Compound & Symmetry & Method & Result & experimental value \\
\hline
half-Heusler TiPtSn & F-43m & HSE06 & calculated minimum direct energy gap 2.21 eV; calculated band gap including spin-orbit coupling 1.27 eV & - \\
SnAg$_{2}$K$_{2}$Te$_{4}$ & Fmm2 & HSE06 & calculated minimum direct energy gap 0.99 eV; calculated band gap including spin-orbit coupling 0.99 eV & - \\
orthorhombic GeS & - & HSE06 & calculated minimum direct energy gap 1.71 eV & smallest direct gap = 1.7 eV (single crystal, 20 K, photoreflectance) \\
Ag$_{2}$GeSeS$_{2}$ & Cmc2$_{1}$ & HSE06 & calculated minimum direct energy gap 1.45 eV; calculated band gap including spin-orbit coupling 1.44 eV & - \\
Zn$_{2}$GeON$_{2}$ & P6$_{3}$mc & HSE06 & calculated minimum direct energy gap 3.01 eV; calculated band gap including spin-orbit coupling 3.00 eV & - \\
NbYN$_{2}$ & P6$_{3}$/mmc & HSE06 & calculated minimum direct energy gap 0.74 eV; ρ 7.28 g/cm^3; energy relative to competing phases -2 meV atom⁻¹ & - \\
Mn2GaSbO6 & R3 & r²SCANh & calculated minimum direct energy gap 2.62 eV; calculated band gap including spin-orbit coupling 2.54 eV; ρ 5.90 g/cm^3; energy relative to competing phases 4 meV atom⁻¹ & - \\
TlTaS3 & Pnma & HSE06 & calculated minimum direct energy gap 0.94 eV; calculated band gap including spin-orbit coupling 0.93 eV & band gap = 0.78 eV (chain structure of edge-sharing double octahedra, powder, optical measurement) \\
YRbTe$_{2}$ & P6$_{3}$/mmc & HSE06 & calculated minimum direct energy gap 2.92 eV; calculated band gap including spin-orbit coupling 1.78 eV & - \\
Bi3InS6 & R3m & HSE06 & calculated minimum direct energy gap 1.65 eV; calculated band gap including spin-orbit coupling 1.00 eV & - \\
chalcopyrite CaGeN$_{2}$ & - & HSE06 & calculated minimum direct energy gap 4.00 eV & - \\
famatinite-type Cu$_{3}$AsSe$_{4}$ & - & HSEsol & calculated minimum direct energy gap 0.38 eV; ρ 5.80 g/cm^3; energy relative to competing phases -44 meV atom⁻¹ & band gap = 0.88 eV (298 K), density = 5.61 g/cm³ \\